compound, symmetry, system, theory, remark, result, experimental value
F6 Ge1 Ni1, R-3, -, hybrid DFT (HSE06), -, mean electron effective mass 2.04 m_e, -
Ba1 Na2 Sb2 Sr1, P-4m2, -, N12, -, hole mass (harmonic mean over directions) 1.045 m_e; shear modulus (Hill average) 10.78 GPa; Young's modulus (Hill average) 27.99 GPa; elastic constant C11 37.80 GPa; elastic constant C12 18.01 GPa, -
BaPtSO6, P312, -, evGW@r2SCAN, -, theoretical smallest direct gap 4.952 eV, -
Al1 La1 Pd2, R-3m, -, HSE12s, -, density of states within about 0.2 eV of the Fermi level 0.459 states/eV per atom; mean Fermi velocity 6.238 10⁵ m/s, -
Ba1 Ca1 Fe1 O5 Sr1, Imm2, at 2 GPa, DFT (r2SCAN), doubtful, volume 13.9 Å³/atom, -
CsLiTa2O6, Pmm2, -, DFT (LDA), -, theoretical smallest direct gap 2.331 eV, -
Nb1 O4 Tl1, P2/c, -, DFT (PBEsol), without LO-TO splitting, highest zone-center phonon frequency 756 cm-1, -
Ga2 Ge1 N4 Zn1, I-42m, -, HSE03, -, theoretical smallest direct gap 2.762 eV, "Ga2 Ge1 N4 Zn1 (alloy, P63mc): band gap 3.02 eV"